[AM05] HgV2P4O14 (#2), -3% biaxial strain parallel to (010): largest spin moment on one atom = 1.477 μB
[PET-OMat-S (machine-learned potential)] Rb4Au6S5 (rubidium gold sulfide) (#157): volume = 33.0 Å³/atom; vs experimental value: Rb4Au6S5 (P-62c): volume = 28.63 Å³/atom (diffraction)
[DFT (PBEsol)] InNbC2 (indium niobium carbide) (#186), +2.4% biaxial strain parallel to (11-20): hole mass (harmonic mean over directions) = 1.762 m_e, energy relative to the unstrained cell = 11.96 meV/atom, mean in-plane stress, positive in tension = 5.346 GPa
[rigid-ion Morse (force field)] ordered SrZr0.5Ti0.5O3 (#87), -3% biaxial strain parallel to (110): volume = 12.7 Å³/atom
[DFT (PBEsol)] NaTl-type LiCd: density of states within about 0.2 eV of the Fermi level = 0.326 states/eV per atom, mean Fermi velocity = 10.40 10⁵ m/s, shear modulus (Hill average) = 18.83 GPa, Young's modulus (Hill average) = 49.22 GPa, elastic constant C11 = 50.83 GPa, elastic constant C12 = 38.35 GPa
[DFT (PBEsol)] Sr3AsCl3 (#221), at the lattice parameters of Sr3PCl3: hole mass (harmonic mean over directions) = 0.343 m_e
[DFT (PBEsol)] W-Co-Al compound W2CoAl5 (#123): volume = 14.3 Å³/atom
[HSE06 hybrid DFT] NaScZn4P4 (P2/m): computed band gap = 0.66 eV
[PBE+D3(BJ)] ZrPt3Se5Te3 (P3m1): lattice constant a = 3.864 Å, lattice constant c = 21.12 Å, density = 8.842 g/cm³, mean distance to the nearest neighbour = 2.630 Å, shortest distance from Se to its first shell of neighbours = 2.544 Å, longest distance from Se to its first shell of neighbours = 2.724 Å
[PBE+U] Sc2Mn3O8 (scandium manganese oxide) (#64): volume = 11.6 Å³/atom
[PET-MAD-S 1.6 (machine-learned potential)] ordered Ge0.9Si0.1 (#119) (remark: without LO-TO splitting): top optical phonon = 383 cm-1
[r2SCAN meta-GGA] ordered Cd0.25Zn0.75O (#160): density = 6.047 g/cm³, mean distance to the nearest neighbour = 1.983 Å, lattice constant a = 3.282 Å, lattice constant c = 32.91 Å, mean distance from the Cd site to its 4 nearest neighbours = 2.160 Å